Formula  Symmetry  Case  Theory  Remark  Result  lab value
β-cristobalite SiO2  No. 122  -  DD-RSH-CAM  -  calculated band gap 11.1 eV  SiO2 (amorphous, fused silica): band gap = 8.9 eV
rhombohedral CaSb2SnO6  No. 146  applied [1-100]–[0001] shear of +1.5%  HSE06  doubtful: the k-points may have missed a band edge, or a crossing of bands  calculated band gap 4.3 eV  -
orthorhombic CsRbNa2Ti2O6  No. 38  +2.4% uniaxial strain parallel to [100]  PBEsol  -  static dielectric constant 12  -
orthorhombic Ru2CuAg  No. 47  -  PBEsol  -  density 11.20 g/cm³; mean distance to the nearest neighbour 2.466 Å; lattice constant a 2.613 Å; lattice constant b 4.116 Å; lattice constant c 5.151 Å; mean distance from the Cu site to its 12 nearest neighbours 2.670 Å  -
rhombohedral Cd3PbSe4  No. 160  -  LDA  -  mean electron effective mass 0.20 m_e  -
CuAu-type CuGaTe2  -  -  GW (G0W0 from r2SCAN)  doubtful  calculated smallest direct gap 0.519 eV  CuGaTe2 (I-42d): band gap = 1.2 eV
rhombohedral Sr2ScNbO6  No. 148  -  vdW-DF3-opt2  -  volume 13 Å³/atom  -
Pd4ZnCuAl2  Cmmm  -  HSEsol  -  density of states within about 0.2 eV of the Fermi level 0.249 states/eV per atom  -